Calculated properties

1. Li₄Ni₃Fe₄O₁₁ (space group #44): r2SCAN+U cell volume per atom 8.8 A^3/atom
2. CoSb₃ (space group #204): DFT (r2SCAN) magnetic moment per atom 0.00 μB per atom
3. LaPt₃Ga₂ (space group #191): DFT (r2SCAN) ρ 13.06 g/cm3, energy above the convex hull of competing phases -9 meV atom⁻¹, E_coh 5.45 eV per atom, density of states at the Fermi level 0.31 per eV per atom
4. orthorhombic La₂TiO₅: DD-r2SCANH with spin-orbit coupling DD-r2SCANH minimum direct gap minus fundamental gap 0.14 eV
5. Rb₂RuTaO₆ (space group #44): r2SCAN+rVV10 magnetic moment per atom 0.00 μB per atom
6. Rb2CuMoCl6 (space group P-3m1): r2SCAN+U cell volume per atom 26.3 A^3/atom
7. Ba2CuO2(CO3) (space group P-421m): DFT (r2SCAN) magnetic moment per atom 0.00 μB per atom
8. BaPdS₂ (space group #63): r2SCAN+rVV10 cell volume per atom 25.3 A^3/atom
9. monazite NdPO₄: DFT (r2SCAN) shear modulus G 62 GPa, modulus of elasticity 160 GPa; vs experiment: shear modulus = 63 GPa (polycrystal), Young's modulus = 157 GPa (polycrystal)
10. Co9Ni4H3 (space group R-3m): DFT (r2SCAN) (remark: the magnetic order is undecided) magnetic moment per atom 1.10 μB per atom
11. Pb₂MnF₆ (space group #12): r2SCAN+U cell volume per atom 14.9 A^3/atom
12. KO3 (space group I4/mcm): DFT (r2SCAN) largest atomic magnetic moment 0.30 μ_B, μ_0M_s 0.00 T, magnetic energy difference ΔE = E_other − EFM (lowest-energy other order) -2 meV per magnetic atom
13. Pb₅S₂I₆ (space group #12): r2SCAN+rVV10 ρ 6.65 g/cm3, energy above the convex hull of competing phases -2 meV atom⁻¹, E_coh 3.06 eV per atom; vs experiment: density = 6.61 g/cm³ (monoclinic)
14. KBiO₂ (space group #43): r2SCAN+rVV10 ρ 6.39 g/cm3, E_coh 3.77 eV per atom
15. TlAlTe₂ (space group #14): r2SCAN+rVV10 ΔHf -0.50 eV per atom
16. UScBi₂ (space group #166): DFT-PBE magnetic moment per atom 0.00 μB per atom
17. MgBe₄BN₂ (space group #166): DFT-PBE ρ 2.64 g/cm3, energy above the convex hull of competing phases 132 meV atom⁻¹, E_coh 4.71 eV per atom, density of states at the Fermi level 0.10 per eV per atom
18. TlNO3 (space group Pnma): r2SCAN+rVV10 ΔHf -0.62 eV per atom; vs experiment: TlNO3 (orthorhombic, Pnma): formation enthalpy = -242 kJ/mol (298 K)
19. LiCoS2 (space group I-42d): DFT (r2SCAN) magnetic moment per atom 0.00 μB per atom
20. ThTi₂Si₂C (space group #51): DFT (r2SCAN) magnetic moment per atom 0.00 μB per atom
21. RbFeO₂ (space group #167): r2SCAN+U ρ 4.22 g/cm3, energy above the convex hull of competing phases 6 meV atom⁻¹
22. YHS (space group #194): HSEsol magnetic moment per atom 0.00 μB per atom
23. CsFeSe2 (space group C2): DFT (r2SCAN) ρ 4.63 g/cm3, energy above the convex hull of competing phases 126 meV atom⁻¹, E_coh 3.46 eV per atom
24. Sr₂YFe₃O₈ (space group #123): r2SCAN+U ΔHf -2.58 eV per atom